First-principles data

a learned potential, on a structure that the potential relaxed and DFT didn't run on B2Ca5Li2N6 (No. 10) finished: MLIP-relaxed volume (no DFT relaxation) = 13.58 Å3/atom, MLIP formation energy (MLIP-relaxed structure, no DFT relaxation) = -1.009 eV/atom, energy relative to competing phases from a machine-learning potential, on a geometry optimized with the potential but not with DFT = 73 meV atom⁻¹
r2SCAN run on VI2 (vanadium diiodide) (No. 60) finished: total magnetic moment per atom = 1.00 μB/atom
PBE run on GeKSe4Sm (No. 4) finished: formation enthalpy = -1.14 eV/atom
r2SCAN+rVV10 run on AsCsSe4Sn (No. 2) finished: V/N = 32.3 Å3/atom
HSE06 run on BiO2 (bismuth dioxide) (No. 88) finished: calculated smallest direct gap = 2.07 eV [experiment: BiO2 (C2/c): optical gap = 2.0 eV (at an unstated temperature)]
r2SCAN run on LiEuAs (P-6m2) finished: largest atom-resolved magnetic moment = 6.84 μ_B, μ0M = 1.21 T, absolute spin polarisation at the Fermi level = 100 %, energy advantage of parallel spin alignment over the best alternative arrangement = 12 meV per magnetic atom
PBE run on RbRhO2 (P63/mmc) finished: formation enthalpy = -0.95 eV/atom
r2SCAN run on Ni6Si2Ta3 (No. 229) (remark: the magnetic order is undecided) finished: total magnetic moment per atom = 0.14 μB/atom